CaB2GeO6 (R-3) by r²SCAN → effective mass of electrons 1.31 m_e
As1 B3 P1 Sb1 (P3m1), -2.25% biaxial strain in the (0001) plane by HSE → calculated lowest direct band-gap energy E_dir 2.610 eV, E(ε) − E(0) 17.12 meV per atom, direction-averaged in-plane stress σ_ip (positive for tension) -8.825 GPa
Ga2 S1 Se1 Te2 Zn1 (P1) by r²SCAN0 → calculated lowest direct band-gap energy E_dir 2.723 eV
Al1 Hf1 Zr2 (I4/mmm) by r²SCAN → crystallographic density D_x 7.693 g/cm^3, average nearest-neighbor distance 3.025 Å, lattice parameter along the a axis 4.279 Å, unit-cell parameter c 9.147 Å, average of the 12 shortest interatomic distances from the Hf site 3.096 Å
wolframite-type InTaO4 by r²SCAN → mean clamped-ion dielectric constant 4.494, orientationally averaged refractive index in the long-wavelength limit 2.120
Al1 Ga2 N4 Sc1 (P3m1) by r²SCAN → effective mass of electrons 0.25 m_e
CaMg5P4 (P-3m1) by r²SCAN → minimum optical phonon frequency ω_min at the Γ point (imaginary modes negative) 88.43 1/cm, Tr(κ_L)/3 at 300 K 3.155 W/mK, lattice thermal conductivity perpendicular to the c axis at 300 K 3.256 W/mK, lattice thermal conductivity κ_L along c at 300 K 2.955 W/mK, isotopically pure lattice thermal conductivity κ_pure at 300 K, averaged over x, y and z 3.196 W/mK
B2 PdIn, +1.6% uniaxial strain along [110] by LDA → volume 16.6 Å³ per atom
Cd1 Hg1 Se1 Te1 (Cm) by LDA → ΔE_f -0.28 eV/atom
Hf2 N2 Te1 (Immm) by PET-MAD-S 1.6 (machine-learned potential) → volume 19.2 Å³ per atom
MgTe (Fm-3m) by TM → volume 25.6 Å³ per atom [experiment: MgTe (P63mc): volume = 32.42 Å³/atom (diffraction)]
Lu2 Mg1 O6 Si1 (I4/m) by WC (remark: doubtful: it includes the strain energy of another functional's geometry) → ΔE_f -3.21 eV/atom
Be1 Cd4 Se1 Te4 (I-4m2) by r²SCAN → effective mass of electrons 0.12 m_e
Al1 Cu2 O4 Sc1 (P-3m1) by r²SCAN+D3(BJ)-ATM → minimum optical phonon frequency ω_min at the Γ point (imaginary modes negative) 61.00 1/cm, mean clamped-ion dielectric constant 5.411, orientationally averaged refractive index in the long-wavelength limit 2.326, linear birefringence (e-ray index minus o-ray index) -0.265
Ni1 O3 Zr1 (R-3) by GGA-PBEsol → net magnetization 0.40 μ_B/atom
As3 Ga5 P1 Sb1 (Imm2) by PET-MAD-S 1.6+D3(BJ) (machine-learned potential) → volume 23.0 Å³ per atom